Computed values

WRuO4 (space group Cmmm), (100) surface, film thickness 6.8 Å | PBEsol | near-Fermi-level density of states (DOS, window half-width ≈ 0.2 eV) 0.683 states/eV per atom
CoPtPdNi (space group P4mm), (110) surface, film thickness 3.8 Å | PBEsol | vacuum work function 5.25 eV
MgZnSi2O6 (space group R3) | PBE | formation energy per atom -2.43 eV/atom
Mg2Zn3S3Se2 (space group R3m) | optB88-vdW | effective mass of electrons 0.17 mₑ
NiAs2O6 (space group P-31m), (11-20) surface, film thickness 7.3 Å | PBE (remark: doubtful) | theoretical band gap 0.85 eV
BAl3P2As2 (space group P3m1), neutral As-on-Al antisite (next to 4 As), supercell size: 32 atoms, reference: pure elements | MACE-MPA-0+D3(BJ) (machine-learned potential) | formation energy 1.23 eV
CoAgCu3 (space group Imm2), (010) surface, film thickness 7.3 Å | PBE | surface energy per unit area 1.42 J/m^2
Ca2Mn3O8 (space group C2/m) | PBEsol | maximum site-projected spin moment 2.757 Bohr magnetons [measured: ordered moment = 2.5 μB (for Mn, give or take 0.2, the larger of two Mn sites' moments, at 4 K, by neutron diffraction, on a powder)]